With r2SCAN meta-GGA, we obtain for Hf2N2O in C2/m a calculated band gap of 2.42 eV. Calculations on SrTaNb2O6 in Amm2 ((100) in-plane biaxial strain of -3%) with DFT-LDA yield a calculated band gap of 0.00 eV. Calculations on ordered Al0.5In0.5 in P4/mmm (uniaxial strain ∥ [001]: +1.5%) with DFT (PBE) yield a calculated band gap of 0.00 eV. Calculations on TaPtAs2Br2 in Pm with PBE+D3(BJ) yield a calculated band gap of 0.00 eV. Calculations on Mg6CdZnO8 in P4/mmm (+1.5% biaxial strain in the (001) plane) with DFT (PBEsol) yield a calculated band gap of 1.26 eV. Calculations on ordered Hf0.25Ti0.75O2 in C222 (uniaxial strain ∥ [010]: +1.2%) with DFT (PBE) yield a calculated band gap of 2.38 eV. With DFT-LDA, we obtain for tetragonal PbTiO3 a calculated band gap of 1.52 eV. With HSE06@PBE, we obtain for LiAuO in Fddd (uniaxial strain ∥ [100]: -0.75%) a calculated band gap of 1.39 eV. Calculations on CrVO4 in Imma with DFT (PBE) yield a calculated band gap of 0.55 eV. Measurements on CrVO4 (phase II) find a band gap of 2.6 eV. Calculations on In3Al2BN6 in P31m with PBE0@PBE yield a calculated band gap of 2.48 eV. Calculations on Sc3B5Sb8 in P3m1 with PBE+D3(BJ) yield a calculated band gap of 0.00 eV. With HSE06@PBE, we obtain for ordered Hf0.5Zr0.5O2 in P-4m2 a calculated band gap of 6.29 eV. With HSE06 hybrid DFT, we obtain for SbGaAs2 in R3m a calculated band gap of 0.00 eV. With DFT (PBEsol), we obtain for MnTe in Cmcm a calculated band gap of 0.00 eV. When MnTe (NiAs type, P63/mmc) is measured, the band gap is 1.3 eV. With r2SCAN meta-GGA, we obtain for RuSn2 in I4/mcm (P = 5 GPa) a calculated band gap of 0.00 eV. With DFT (PBEsol), we obtain for YGaAlN3 in Cm a calculated band gap of 2.27 eV. With HSE06@PBE, we obtain for Al2Ga2PSb3 in Amm2 (P = 0.5 GPa) a calculated band gap of 0.82 eV. With HSE03, we obtain for Zr2N2S in P6_3/mmc a calculated band gap of 1.24 eV. As measured, Zr2N2S (P63/mmc) has an optical gap of 2.9 eV (film, nanostructure, 99 nm, ellipsometry). Calculations on Li3As2SbO6 in C2/m with PW91 yield a calculated band gap of 0.58 eV. With PBE+D3(BJ), we obtain for CdI2-type MgI2 in P-3m1 (-1% biaxial strain in the (0001) plane) a calculated band gap of 3.49 eV. With DFT (PBEsol), we obtain for ordered Sn0.2Si0.8C in I-4m2 (P = 5 GPa) a calculated band gap of 1.02 eV. Calculations on Si2P2O in Cmc21 with PBE+D4 (remark: doubtful: the k-points may have missed a band edge, or a crossing of bands) yield a calculated band gap of 1.26 eV. With DFT (PBE), we obtain for Cd2STe in R-3m a calculated band gap of 0.00 eV. Calculations on ZrTaAl4 in Imma with DFT (PBE) yield a calculated band gap of 0.00 eV.